Simulation summary

r2SCAN+D3(BJ) gives HgZn4STe4 [R3m] a calculated direct band gap of 0.256 eV.
DFT (PBEsol) gives TiZrZn$_2$ intermetallic [Fm$\bar{3}$m] an atomic volume of 16.4 Å³ per atom.
DFT (PBEsol) gives SrGa$_4$O$_7$ (strontium gallium oxide) [C2/c] (+0.75% uniaxial strain along [010]) a strain energy E$_s$ of 0.283 meV per atom and a uniaxial stress σ (positive in tension) of 0.861 GPa.
r2SCAN meta-GGA predicts that RbCaSb [P4/nmm] has an atomic volume of 41.3 Å³ per atom.
r2SCAN meta-GGA gives GaAl$_3$P$_2$Bi$_2$ [R3m] (+1.5% biaxial strain in the (0001) plane) a lowest zone-centre optic mode frequency (negative when imaginary) of 32.11 cm^-1.
vdW-DF2 gives Ga$_3$AlP$_3$Sb [Amm2] a calculated VBM–CBM gap of 0.00 eV.
r2SCAN meta-GGA gives SnHfSiGeO$_7$ [P1] (-1.2% uniaxial strain along [001]) a strain energy E$_s$ of 0.601 meV per atom and a uniaxial stress σ (positive in tension) of -1.210 GPa.
r2SCAN meta-GGA gives stannite Ag$_2$CdSnSe$_4$ (+1.5% biaxial strain in the (110) plane) (remark: doubtful: the gap is so narrow that the bands may be crossed or inverted) a calculated VBM–CBM gap of 0.12 eV.
vdW-DF-C09 predicts that W$_4$PdSi$_5$ (tungsten palladium silicide) [P4/mmm] (remark: doubtful: it includes the strain energy of another functional's geometry) has a formation energy of -0.01 eV atom⁻¹.
r2SCAN meta-GGA predicts that Au$_6$LiAg intermetallic [Cmmm] (-0.75% uniaxial strain along [010]) has a maximum first-shell Ag–neighbour separation r$_{max}$ of 2.901 angstrom and a mean lateral strain ε$_{lat}$ of 0.334 %.
HISS predicts that TaNiCu2 [P4mm] has a lowest zone-centre optic mode frequency (negative when imaginary) of 123.1 cm^-1.
r2SCAN meta-GGA gives NaTlS [P3m1] (remark: doubtful) a conduction-band effective mass of 0.25 m_0.
TM predicts that Nb$_4$GaC$_2$P [P$\bar{6}$m2] has an atomic volume of 13.9 Å³ per atom.
WC predicts that LaNi$_2$Ga intermetallic [P6$_3$/mmc] has a D(E) averaged from about 0.2 eV below to about 0.2 eV above E$_F$ of 0.765 states/eV per atom.
DFT-LDA gives TiAu$_5$ intermetallic [Cmmm] (at 5 GPa) a calculated VBM–CBM gap of 0.00 eV.
r2SCAN meta-GGA gives MnP-type tungsten monophosphide [Pnma] (+1.5% biaxial strain in the (001) plane) a cell length a of 5.823 angstrom, a cell length b of 3.315 angstrom, a unit-cell parameter c of 6.138 angstrom, a calculated density of 12.04 g/cm^3, an average nearest-neighbor distance ⟨d$_{NN}$⟩ of 2.468 angstrom and a shortest W–neighbor distance in the first coordination shell of 2.468 angstrom. Experiment gives WP (Pnma) a = 5.717, b = 3.238, c = 6.219 Å (diffraction, on the paper's own axes). Experiment gives unstrained WP (Pnma) a density of 12.365 g/cm³ (X-ray).
HISS gives Rb$_2$NaRhI$_4$Br$_2$ [C2/m] (at 4 GPa) a calculated direct band gap of 2.482 eV.
r2SCAN+D3(BJ) gives GaAl$_3$B$_2$P$_6$ [P3m1] a formation energy of -0.39 eV atom⁻¹.
DFT (PBEsol) predicts that WAs2 [C2/m] has a lowest zone-centre optic mode frequency (negative when imaginary) of 118.1 cm^-1.
DFT (PBEsol) gives NdInOSe2 [P4/nmm] (at 4.5 GPa) a change in cell volume of -6.345 %.
HSE06 hybrid DFT gives SrAu$_2$SiS$_3$Se [P1] a formation energy of -0.88 eV atom⁻¹.
r2SCAN meta-GGA gives NbMo intermetallic [Cmmm] (remark: without LO-TO splitting) a top zone-centre optical mode of 246 cm^-1.
r2SCAN meta-GGA gives Hg$_2$Zn$_2$Se$_3$Te [Cm] (on the lattice of Cd2Zn2Se3Te) a calculated direct band gap of 0.251 eV.
GW (G0W0 from HSE06) gives Mg$_2$ZnCd$_2$S$_2$Te$_3$ [Cm] a calculated VBM–CBM gap of 2.21 eV.
r2SCAN meta-GGA predicts that CdSnSiO$_5$ [C2/c] (-0.8% uniaxial strain along [001]) has an atomic volume of 12.1 Å³ per atom.
r2SCAN meta-GGA predicts that Ba$_2$Sn$_3$O$_8$ (barium tin oxide) [C2/m] (+0.75% biaxial strain in the (001) plane) has an atomic volume of 16.3 Å³ per atom.
HSE06 hybrid DFT gives AgSbS [C2/m] a formation energy of -0.05 eV atom⁻¹.
MS-PBEl predicts that Pd$_5$Hg intermetallic [Cmmm] has an atomic volume of 15.5 Å³ per atom.
r2SCAN meta-GGA gives MgHg$_3$SeTe$_3$ [R3m] (-1.6% biaxial strain in the (0001) plane) (remark: without LO-TO splitting) a top zone-centre optical mode of 262 cm^-1.
HSE06 hybrid DFT gives Pd$_3$In intermetallic [Pm$\bar{3}$m] (+1% uniaxial strain along [001]) a calculated VBM–CBM gap of 0.00 eV.
BEEF-vdW gives MgHg$_4$S$_4$Se [R3m] (+1.6% biaxial strain in the (0001) plane) a calculated VBM–CBM gap of 0.00 eV.
r2SCAN meta-GGA gives Na$_3$BiSe$_4$ (sodium bismuth selenide) [I$\bar{4}$2m] a harmonic mean of the directional hole effective masses of 1.557 m_0.